* shandite-type Ni3Sn2S2 (R-3m): r²SCAN volumetric mass density 6.95 g/cm³, energy relative to competing phases 0 meV per atom, cohesive energy E_c 4.16 eV/atom, DOS at E_F 0.40 per eV per atom; vs measured: density = 6.97 g/cm³ (rhombohedral, calculated from X-ray cell)
* TbGaSb2 (#20): r²SCAN+rVV10 E_form -0.73 eV/atom
* CaHfMoH6 (#216): r²SCAN V/N 9.2 Å³/atom
* Ba2W3P3 (#187): GGA-PBE net spin moment 0.00 μB/atom
* Tl2SnP2S6 (#147): HSE calculated smallest direct gap 1.36 eV
* K2O2 (#71): r²SCAN V/N 18.9 Å³/atom; vs measured: K2O2 (Cmce): volume = 19.10 Å³/atom (diffraction)
* Na3TbCl6 (#148): r²SCAN E_form -2.32 eV/atom
* La4(BH4)2(BO3)3(OH) (#5): HSE V/N 11.3 Å³/atom
* NaGaS2 (#140): r²SCAN+rVV10 calculated smallest direct gap 3.21 eV
* ScHfTe4I (#25): r²SCAN+rVV10 V/N 33.8 Å³/atom
* Ga3BO6 (Pna21): r²SCAN calculated band gap E_g 3.75 eV
* Na2Ag2MgTe3 (#186): GGA-PBE calculated band gap E_g 0.47 eV
* MnOsB4 (#187): GGA-PBE net spin moment 0.00 μB/atom
* rhombohedral double perovskite Pb2ScTaO6: HSE06 with spin-orbit coupling proportion of conduction band edge spin polarization along one axis, HSE06 hybrid functional 82 %, HSE06 spin-splitting energy ΔE at the CBM 14 meV, HSE06+SOC band gap 3.73 eV, proportion of spin along one axis at the top of the valence band (HSE06 functional) 91 %, VBM spin splitting (HSE06) 6 meV, Rashba parameter at the conduction band minimum (HSE06) 0.34 eV Å
* HfAl7 (#123): r²SCAN+rVV10 net spin moment 0.00 μB/atom
* SeO2 (#4): r²SCAN+rVV10 net spin moment 0.00 μB/atom